Compound & Space group & System & measured & Method & Remark & Cell volume per atom [Å^3/atom] \\
\hline
Al8Co3KO17 & R3m & - & - & PBE+U & - & 11 \\
Co3Mn4O8 & C2/m & - & - & PBE+U & - & 11 \\
ordered Sn1.5Ge1.5N4 & R3 & -0.8% biaxial strain in the (0001) plane & - & DFT-PBEsol & - & 13 \\
LiMg14BiO16 & P4/mmm & +2% biaxial strain in the (001) plane & - & PET-OMat-S (machine-learned potential) & - & 11 \\
TaPO5 & C2/c & - & TaPO5 (P21/c): volume 14.08 Å³/atom (diffraction) & DFT-PBEsol & - & 13 \\
Ni3Ru5 & Pmm2 & - & - & DFT-PBEsol & - & 12 \\
NbTaY2O8 & P2 & +1.5% uniaxial strain along [010] & - & DFT-PBE & - & 13 \\
MgSn5O6 & Pm & at 2.5 GPa & - & PBE+D3(BJ) & - & 17 \\
GaZnPS & R3m & - & - & SevenNet-l3i5 (machine-learned potential) & - & 21 \\
AsTe & Fm-3m & +2.4% uniaxial strain along [111] & - & DFT (r2SCAN) & - & 26 \\
CoMgO2 & P3m1 & - & - & MACE-MPA-0 (machine-learned potential) & not the ground state & 12 \\
SnCuO2 & I4mm & - & - & DFT (LDA) & - & 15 \\
Li9Ge4 & P63/mmc & - & Li9Ge4 (Cmcm): volume 16.61 Å³/atom (diffraction) & PET-MAD-S 1.6 (machine-learned potential) & - & 16 \\
MnCsCl3 & R-3m & +3% uniaxial strain along [1-100] & unstrained MnCsCl3 (R-3m): volume 27.94 Å³/atom (diffraction) & DFT-PBEsol & not the ground state & 27 \\
Ge2InSbTe5 & P3m1 & -0.8% uniaxial strain along [1-100] & - & r²SCAN+rVV10 & - & 30 \\
In & P63/mmc & - & In (I4/mmm): volume 26.14 Å³/atom (diffraction) & DFT (LDA) & - & 25 \\
ZrCaGe2Si2 & Imm2 & - & - & DFT-PBE & - & 20 \\
Pb3SiC2 & P3m1 & at 3 GPa & - & DFT-PBEsol & - & 20 \\
ordered W0.375Mo0.625N & Cm & - & - & DFT (r2SCAN) & - & 10 \\
GeSiCSn & Pmm2 & - & - & DFT-PBE & - & 18 \\
GaS & R-3m & -1.2% biaxial strain in the (0001) plane & unstrained GaS (P63/mmc): volume 21.57 Å³/atom (diffraction) & DFT (LDA) & - & 20 \\
Bi3Eu & P4/mmm & +0.75% biaxial strain in the (001) plane & - & DFT (r2SCAN) & - & 31 \\
Ca4PBiO & I4mm & - & - & optB88-vdW & - & 24 \\
Se & Pbam & - & Se (P21/c): volume 30.13 Å³/atom (diffraction) & PBE+D3(BJ) & - & 22 \\
AlGaCu2Se4 & I-4 & -1.5% uniaxial strain along [100] & - & PET-OMAD-S (machine-learned potential) & - & 21 \\
Co3Ni4Al4 & P3m1 & - & - & DFT (LDA) & - & 11 \\
Sn3GeSi2N8 & Pm & - & - & PET-MAD-S 1.6 (machine-learned potential) & - & 13 \\
VGdO4 & I41/amd & +1% biaxial strain in the (001) plane & unstrained VGdO4 (I41/amd): volume 13.86 Å³/atom (293 K, diffraction) & DFT-PBE & - & 14 \\
Ba2Mn2Sb3Bi & I4mm & - & - & DFT-PBE & - & 31 \\
ordered Sn0.4Ge0.6Se & C2/m & - & - & rev-vdW-DF2 & - & 25 \\
Hf2ScKO6 & Amm2 & - & - & PW91 & - & 14 \\
ZnCsF3 & Pm-3m & - & - & DFT (LDA) & - & 14 \\